With HSE, we obtain for MnRu5Si4 in P4/mmm (remark: not the ground state) a volume per atom of 12.6 Å^3/atom.
With GGA-PBEsol, we obtain for NiPt in Pmma (at 9 GPa) a volume per atom of 12.4 Å^3/atom.
With r²SCAN, we obtain for fluorite zirconia a volume per atom of 11.0 Å^3/atom. Experiment gives it a volume of 11.34 Å³/atom (diffraction).
Calculations on Mn3Cu in Pmmn, No. 59 (-0.75% [001] uniaxial strain) with MACE-MPA-0 (machine-learned potential) yield a volume per atom of 11.9 Å^3/atom.